Simulation summary

With PBEsol, we obtain for β-CoGa (at 15 GPa) a density of states within about 0.2 eV of the Fermi level of 0.637 states/eV per atom and a mean Fermi velocity of 2.814 10⁵ m/s.

With MACE-MPA-0 (machine-learned potential), we obtain for LaMnNP [P4/nmm] (-1.5% biaxial strain in the (001) plane) a volume of 14.5 Å³/atom.

With PBEsol, we obtain for LiSrH₃ (lithium strontium hydride) [Pm-3m] (on the lattice of LiBaH3) a mean distance to the nearest neighbour of 2.138 Å and a mean distance from the Sr site to its 12 nearest neighbours of 2.792 Å.

With r2SCAN, we obtain for Cd₃Hg₂ZnTe₆ [Cm] (+3% biaxial strain in the (001) plane) a longest distance from Zn to its first shell of neighbours of 2.772 Å and a strain normal to the (001) plane of -2.342 %.

With HSE06, we obtain for HfSnZnN [Cmcm] a calculated band gap of 0.00 eV.

Calculations on Nb₄P₅ [I4/m] with PBEsol yield an energy of formation of -0.68 eV/atom.

Calculations on Ta₅AgIn₄ [P4/mmm] (at 16 GPa) with r2SCAN yield a calculated band gap of 0.00 eV.

With LDA, we obtain for La₂Te₂HF [P-6m2] an elastic constant C13 of 45.20 GPa, an elastic constant C33 of 122.1 GPa, an elastic constant C44 of 52.64 GPa, a Poisson's ratio (Hill average) of 0.247, a longitudinal speed of sound in a polycrystal of 4.491 km/s and a transverse speed of sound in a polycrystal of 2.604 km/s.

Calculations on MgAu₂CoC [P4/mmm] with MS-B86bl yield a density of states within about 0.2 eV of the Fermi level of 0.431 states/eV per atom, a spin polarisation near the Fermi level of -57.59 % and a largest spin moment on one atom of 1.521 μB.

Calculations on YScIn₂N₄ [I-4m2] with r2SCANh yield an onset of strong absorption (10 per μm) of 3.527 eV, a reflectance at 589 nm of 23.96 %, a refractive index at 589 nm of 2.917, an extinction coefficient at 589 nm of 0.000, a refractive index at 193 nm of 2.471 and an extinction coefficient at 193 nm of 1.927.

Calculations on ordered In₀.₂Ga₀.₈N [Cm] (at 1.5 GPa) with r2SCAN yield a hole mass (harmonic mean over directions) of 0.363 m_e.

Calculations on TaNb2MoS8 [Pmm2] with HSE06+D3(BJ) yield a calculated band gap of 0.00 eV.

Calculations on Nb₉AsO₂₅ [P4/n] (+1.5% uniaxial strain along [110]) with r2SCAN+rVV10 yield a mean electron mass of 1.05 m_e.

With PBEsol, we obtain for La₃Si₂C₂ [I4/mmm] a bulk modulus of 79 GPa.

Calculations on ZrMn₆GaPb₅ [P-6m2] with r2SCAN (remark: not the ground state) yield a net moment of 1.38 μB/atom.

Calculations on Mn₂Pd₃Al [P4mm] (spins ferromagnetic) with WC yield a calculated band gap of 0.00 eV.

Calculations on C₁₀F₈ [P2₁/c] (+2.4% uniaxial strain along [010], other dimensions held) with rev-vdW-DF2 (remark: doubtful) yield a hole mass (harmonic mean over directions) of 8.410 m_e.

Calculations on Fe₂Pt₃Ni₇ [C2/m] with HSE06 yield a calculated band gap of 0.00 eV.

With PET-OMat-S (machine-learned potential), we obtain for Nb2CrMn3Ir6 [C2/m] (remark: without LO-TO splitting) a top optical phonon of 238 cm-1.

With PBEsol, we obtain for Ag₈In₃ [C2/m] (+2.4% shear strain between [100] and [010]) a density of states within about 0.4 eV of the Fermi level of 0.272 states/eV per atom, an energy relative to the unstrained cell of 1.872 meV/atom and a shear stress of 1.288 GPa.

Calculations on L21 MnFe₂Si (-1.5% biaxial strain in the (001) plane) with r2SCAN yield a calculated band gap of 0.00 eV.

Measurements on VTe2 (C2/m) find a volume of 24.47 Å³/atom (diffraction). With rev-vdW-DF2, we obtain for VTe₂ (vanadium(IV) telluride) [P6₃mc] a volume of 25.1 Å³/atom.

Measurements on unstrained PbO2 (P42/mnm) find a volume of 13.88 Å³/atom (diffraction). Calculations on β-plumbic oxide [P4₂/mnm] (+1% biaxial strain in the (001) plane) with SCAN+rVV10 yield a volume of 14.2 Å³/atom.

With r2SCAN, we obtain for GeSi₄C₂ [R3m] a lattice constant a of 3.382 Å, a lattice constant c of 60.96 Å, a density of 3.449 g/cm³, a mean distance to the nearest neighbour of 1.989 Å, a shortest distance from Ge to its first shell of neighbours of 2.053 Å and a longest distance from Ge to its first shell of neighbours of 2.424 Å.

With LDA, we obtain for L12 TiPt3 [Pm-3m] (+1% uniaxial strain along [001]) a mean Fermi velocity of 2.351 10⁵ m/s.

Calculations on UPt [Cmcm] (+3.6% biaxial strain in the (001) plane) with WC (remark: doubtful: a label or description may not fit the structure that was computed) yield a largest spin moment on one atom of 0.996 μB.

With rSCAN, we obtain for BiSbO₄ (bismuth antimonate) [Cmc2₁] a mean electron mass of 1.62 m_e.

With PBEsol, we obtain for Y2MnZrS6 [R3] (spins 120° spiral) a mean distance to the nearest neighbour of 2.530 Å.

Calculations on ordered MgSe₀.₁₂₅Te₀.₈₇₅ [Fmm2] (-1.5% biaxial strain in the (100) plane) with PBEsol yield a volume of 31.9 Å³/atom.

Calculations on Mg₂CdZn₂S₅ [I-4m2] with SevenNet-0 (machine-learned potential) yield an energy of formation of -1.01 eV/atom.

Calculations on ordered Mg₀.₅Hg₀.₅Te [Pmn2₁] (-0.75% uniaxial strain along [010]) with vdW-DF2 yield a hole mass (harmonic mean over directions) of 0.400 m_e.

Calculations on MgZnIn4Se8 [R3m] with r2SCAN50 yield a calculated smallest direct gap of 3.246 eV.